Calculated properties

Calculations on ZrIr₄Zn [F4̄3m] (under 3 GPa pressure) with LDA yield a V/N of 15.7 Å³ per atom.
In the lab, CeO2 (Fm-3m) shows a smallest direct gap of 3.27 eV (cubic fluorite, powder, UV-vis absorption). With PBE0, we obtain for ceria (CeO2) [Fm-3m] a theoretical smallest valence-to-conduction band gap at the same k-point of 4.356 eV.
With PBE, we obtain for W₃TiS₂Se₆ [Pm] a DOS within ~0.4 eV of E_F of 0.322 states/eV per atom.
With LDA, we obtain for manganese tetraboride [Immm] (ferromagnetic) a DOS within ~0.4 eV of E_F of 0.226 states/eV per atom, a spin polarization P close to the Fermi level of -1.39 % and a maximum atom-resolved spin moment of 0.498 μB.
With PBE, we obtain for IrPtGeSi [Pm] (under biaxial strain of -1.5% in the (001) plane) an a-axis length of 5.458 Å, a lattice parameter b of 3.585 Å, a c of 6.309 Å, a density ρ of 13.13 g/cm^3, an average distance from each atom to its closest neighbor of 2.432 Å and a shortest Si nearest-neighbour distance of 2.397 Å.
Calculations on Al₂PAs [R3̄m] (under biaxial strain of -1% in the (0001) plane) with MACE-MPA-0 (machine-learned potential) yield a V/N of 17.0 Å³ per atom.
In the lab, BeTe (F-43m) shows a band gap of 2.7 eV (zincblende). Calculations on beryllium telluride [F4̄3m] with GW (G0W0@PBE) yield a theoretical bandgap of 2.87 eV.
With PBE, we obtain for CaMnF₄ [I4/mcm] (under biaxial strain of +1.2% in the (001) plane) an a-axis length of 5.525 Å, a c of 10.75 Å, a density ρ of 3.462 g/cm^3, an average distance from each atom to its closest neighbor of 2.135 Å, a shortest Mn nearest-neighbour distance of 2.084 Å and a maximum distance from Mn to its first-shell neighbors of 2.084 Å.
With r²SCAN, we obtain for B2 NaCl [Pm-3m] a hole effective mass (harmonic mean over directions) of 1.235 mₑ.
With PBE, we obtain for SrCoPt3As6 [C2/c] a V/N of 19.3 Å³ per atom.
With PET-OMat-S+D3(BJ) (machine-learned potential), we obtain for InGa3Se3S [P3m1] (-1% biaxial strain in the (0001) plane) a strain energy per atom of 1.653 meV/atom and an avg. in-plane stress (+ = tension) of -1.096 GPa.
Calculations on HfSnS₂Se₂ [P3m1] with r2SCAN+D3(BJ) yield an effective mass of electrons of 0.43 mₑ.
With PBE, we obtain for antifluorite potassium telluride a static dielectric constant κ of 6.2.
With PET-OMat-S (machine-learned potential), we obtain for V₂S₃Se [P3̄m1] (remark: doubtful: it includes the strain energy of another functional's geometry) an E − E(P3m1 ordering) of 0.461 meV/atom.
In the lab, HgS (F-43m) shows an optical gap of 0.54 eV (film, absorption edge from transmission and reflection). Calculations on beta-mercury sulfide with HSE06 yield a theoretical bandgap of 0.00 eV.
With SevenNet-l3i5+D3(BJ) (machine-learned potential), we obtain for WMoS₂Se₂ [P3m1] (under biaxial strain of +1.2% in the (0001) plane) a strain energy per atom of 3.765 meV/atom and an avg. in-plane stress (+ = tension) of 2.620 GPa.
Experimentally, AlN (zincblende, F-43m) at ambient pressure has a band gap of 5.34 eV. Calculations on AlN [F-43m] (at 3 GPa) with HSE06 yield a theoretical bandgap of 4.58 eV.
When unstrained LaVO3 (distorted perovskite) is measured, the ordered moment is 1.3 μB (for V, 4.2 K, neutron diffraction). Calculations on lanthanum vanadite [R3̄c] (lattice fixed to that of LaNiO₃) with r²SCAN yield a DOS within ~0.2 eV of E_F of 0.500 states/eV per atom, a spin polarization P close to the Fermi level of 100 % and a maximum atom-resolved spin moment of 1.770 μB.
With SevenNet-0 (machine-learned potential), we obtain for Ba₄CaO₅ [I4/mmm] a bulk modulus B of 57 GPa.
With PBEsol, we obtain for LaYAl₂S₆ [R32] a formation energy of -1.55 eV/atom.
In experiments on MgZn2O3 (alloy, P63mc), the band gap is 3.99 eV (film, optical transmission). Calculations on MgZn2O3 [Imm2] with HSE06@PBE yield a theoretical bandgap of 3.14 eV.
Calculations on TiSiO4 [P21] with PBEsol (remark: doubtful) yield an effective mass of electrons of 2.73 mₑ.
Calculations on L12 NiPt₃ [Pm3̄m] with PBEsol (remark: without LO-TO splitting) yield a highest phonon wavenumber at q = 0 (without LO–TO splitting) of 214 cm-1.
When unstrained GeS2 (amorphous, glass) is measured, the optical gap is 3.2 eV (approximate). Calculations on germanium disulfide [Ibam] (under biaxial strain of -2.4% in the (001) plane) with r2SCAN+D3(BJ) yield a theoretical bandgap of 2.10 eV.